* Ga$_3$ScO$_6$ in R3, same cell size and shape as Ga$_3$AlO$_6$: DFT-PBEsol calculated bandgap 3.78 eV
* Ba$_3$Hf$_2$TiO$_9$ in P4/mmm: DFT-HSE06 calculated bandgap 3.20 eV
* TaNb2WB4 in R3m, on the lattice of TaNb2WC4: DFT-PBE average nearest-neighbor distance 2.221 angstrom, ⟨d⟩ from the B site to its 6 NNs 2.228 angstrom
* NaLaZn$_2$Cd$_2$P$_4$ in Pm, +3% [010] uniaxial strain: CHGNet 0.3.0 (machine-learned potential) E$_{strain}$ 2.582 meV/atom, σ$_{uniaxial}$ (tensile > 0) 1.184 GPa
* LaBiAl2O6 in P-3m1, on the lattice of LaYAl2O6: DFT-PBEsol CBM effective mass 0.46 mₑ
* AgCu$_2$ in P$\bar{3}$m1: vdW-DF-cx average volume per atom 13.4 Å³/atom
* Au$_2$CdGeSe$_4$ in I$\bar{4}$2m: DFT (LDA) (remark: without LO-TO splitting) highest phonon wavenumber at q = 0 (without LO–TO splitting) 254 cm^-1
* Mo3ReS4Se4 in P3m1, at 4 GPa: PBE+D3(BJ) density of electronic states g(E) within roughly 0.4 eV on either side of the Fermi level 0.241 states/eV per atom, maximum site-projected spin moment 0.000 μB
* BaCdSe$_2$ in R$\bar{3}$m, under 6 GPa: HSE06@PBE calculated bandgap 2.27 eV
* tetragonal SRO in I4/mcm: DFT-r2SCAN net spin moment 0.40 Bohr magnetons per atom [experimental value: SrRuO3 (Pnma): saturation moment per atom 0.32 μB]
* HfZrBi2Br2, sheet: DFT-PBE E$_{form}$ -0.61 eV/atom
* TiO2 in P3221, -1.6% biaxial strain in the (0001) plane: GFN1-xTB (tight binding) (remark: without LO-TO splitting) highest phonon wavenumber at q = 0 (without LO–TO splitting) 853 cm^-1 [experimental value: unstrained TiO2 (rutile, P42/mnm): highest zone-centre phonon 826 cm⁻¹ (B2g, highest Raman-active mode)]
* germania (GeO$_2$) in P1: DFT-PBEsol average volume per atom 19.5 Å³/atom [experimental value: GeO2 (P42/mnm): volume 9.26 Å³/atom (diffraction)]
* Mg$_3$Zn$_4$O$_7$ in Cm, Cm atomic arrangement with 52% mixed pairs: MACE-MPA-0 (machine-learned potential) total energy with respect to the Cm configuration with 48% unlike-atom pairs -0.599 meV/atom
* PtPdSi$_2$ in Pmc2$_1$: DFT-PBEsol E$_{form}$ -0.66 eV/atom
* LaAgO3 in Pm-3m, at 10 GPa: DFT-r2SCAN average volume per atom 12.7 Å³/atom